Computed values

PBEsol run on RbNbO3 (rubidium niobate) in R3m, no. 160 finished: volume = 13.4 Å³/atom [experiment: RbNbO3 (P-1): volume = 17.27 Å³/atom (diffraction)]
LAK run on MgBa2N6C6O6 in R-3, no. 148 (remark: doubtful: it includes the strain energy of another functional's geometry) finished: formation energy = -1.41 eV/atom
r²SCAN+SOC run on Ga4Al2N4SbP in Cm, -1.5% biaxial strain in the (100) plane finished: density of states within about 0.4 eV of the Fermi level = 0.064 states/eV per atom, energy relative to the unstrained cell = 6.550 meV/atom, mean in-plane stress, positive in tension = -4.948 GPa
SOGGA run on CdHgZn2S4 in P-42m, +5.4% shear strain between [110] and [001] finished: lowest optical phonon at the zone centre (negative if imaginary) = 39.79 cm⁻¹
LDA run on FePd7 in Fm-3m, no. 225 finished: calculated band gap = 0.00 eV
PET-OMAD-S (machine-learned potential) run on Al3Ga5P8 in R3m, no. 160 finished: elastic constant C44 = 38.76 GPa, Poisson's ratio (Hill average) = 0.267, Vickers hardness (empirical estimate) = 6.652 GPa, longitudinal speed of sound in a polycrystal = 6.320 km/s, transverse speed of sound in a polycrystal = 3.562 km/s, elastic Debye temperature = 432.8 K
MACE-MPA-0 (machine-learned potential) run on IrCsS2 in R-3m, no. 166 finished: volume = 26.8 Å³/atom
r²SCAN+D3(BJ) run on In3TlH4S4 in P1, no. 1 finished: mean electronic relative permittivity = 4.800, long-wavelength refractive index (mean over directions) = 2.191
SevenNet-0 (machine-learned potential) run on Hf2GeN4 in P-3m1, no. 164 finished: lowest optical phonon at the zone centre (negative if imaginary) = 50.36 cm⁻¹
HSE06 run on Nb3AlC in Pm-3m finished: volume = 15.6 Å³/atom
revTPSS run on GeSn2 in P3m1, no. 156, +1.5% [0001] uniaxial strain finished: density of states within about 0.4 eV of the Fermi level = 0.146 states/eV per atom
WC run on SnRh in P6_3/mmc, no. 194 finished: density of states within about 0.2 eV of the Fermi level = 0.373 states/eV per atom
PBEsol run on InLiNa2Br2Cl4 in P1, no. 1 finished: transverse speed of sound in a polycrystal = 1.601 km/s, elastic Debye temperature = 178.2 K
HSE06 run on NbTaHfC3 in P4mm, no. 99 finished: formation energy = -0.83 eV/atom
r2SCAN run on Sc2Se3 (scandium(III) selenide) in C2/c, no. 15 finished: lowest optical phonon at the zone centre (negative if imaginary) = 66.61 cm⁻¹, mean lattice thermal conductivity at 300 K = 4.035 W/(m K), mean lattice thermal conductivity at 300 K with a single isotope of each element = 4.123 W/(m K)
r2SCAN run on CdGeN2 in R-3m finished: lowest optical phonon at the zone centre (negative if imaginary) = 84.06 cm⁻¹